Calculated properties

Crystal	Space group	Method	Remark	Result	experimental value
Lu3NbO7	C2221	DFT-HSE06	-	computed E$_{g}$^dir 4.47 eV	Lu3NbO7 (alloy, Fm-3m): band gap = 3.8 eV (absorption edge in optical transmission)
langasite-type La$_{3}$Ga$_{5}$SnO$_{14}$	-	DFT-HSE06	-	computed E$_{g}$^dir 5.30 eV; computed band gap with SOC 5.18 eV; mass density 6.00 g/cm3; energy relative to competing phases -8 meV/atom	band gap = 4.6 eV (langasite family)
orthorhombic Be$_{2}$PN$_{3}$	Cmc2$_{1}$	DFT-HSE06	-	computed E$_{g}$^dir 6.50 eV; mass density 3.25 g/cm3; energy relative to competing phases -160 meV/atom	-
Mg4CdTe5	I-4	DFT-HSE06	-	computed E$_{g}$^dir 2.90 eV; computed band gap with SOC 2.61 eV	-
rhombohedral Ba$_{3}$Y$_{4}$O$_{9}$ (barium yttrium oxide)	R3	DFT-HSE06	-	computed E$_{g}$^dir 5.18 eV; mass density 5.59 g/cm3	band gap = 5.59 eV (powder, diffuse reflectance)
monoclinic Na$_{2}$In$_{2}$SiS$_{6}$	Cc	DFT-HSE06	-	computed E$_{g}$^dir 3.46 eV	band gap = 3.27 eV (monoclinic)
monoclinic ScAsO$_{4}$	P2/c	DFT-HSE06	-	computed E$_{g}$^dir 5.19 eV; mass density 4.97 g/cm3; energy relative to competing phases 95 meV/atom	-
tetragonal KGaTe$_{2}$ (potassium gallium telluride)	I$\bar{4}$2d	HSE06+D3	-	computed E$_{g}$^dir 2.17 eV; computed band gap with SOC 2.02 eV; mass density 4.53 g/cm3; energy relative to competing phases 77 meV/atom	-
PrBO3	Pnma	DFT-HSE06	4f levels left out	computed E$_{g}$^dir 6.36 eV; computed band gap with SOC 6.35 eV	-
MgBe2Se3	Cmc21	DFT-HSE06	-	computed E$_{g}$^dir 4.48 eV; computed band gap with SOC 4.23 eV	-
orthorhombic MgPt$_{3}$O$_{6}$ (magnesium platinum oxide)	Cmmm	DFT-HSE06	-	computed E$_{g}$^dir 1.37 eV	-
tetragonal Ag$_{2}$MgGeO$_{4}$	I$\bar{4}$	DFT-HSE06	-	computed E$_{g}$^dir 2.18 eV; computed band gap with SOC 1.93 eV	-
monoclinic MgGa$_{2}$Te$_{2}$Se$_{2}$	C2	HSEsol	-	computed E$_{g}$^dir 2.34 eV; computed band gap with SOC 2.17 eV; mass density 4.86 g/cm3; energy relative to competing phases 31 meV/atom	-
orthorhombic SrDyCuSe$_{3}$ (strontium dysprosium copper selenide)	Pnma	DFT-HSE06	4f levels left out	computed E$_{g}$^dir 1.89 eV	smallest direct gap = 2.14 eV (powder, optical absorption)
triclinic Ca$_{2}$V$_{2}$O$_{7}$ (calcium vanadium oxide)	P$\bar{1}$	HSEsol	-	computed E$_{g}$^dir 4.74 eV; mass density 3.46 g/cm3; energy relative to competing phases -40 meV/atom	band gap = 2.67 eV (powder, UV-visible absorption edge)
orthorhombic NaLa(CO$_{3}$)$_{2}$	Pmc2$_{1}$	DFT-HSE06	-	computed E$_{g}$^dir 6.77 eV	-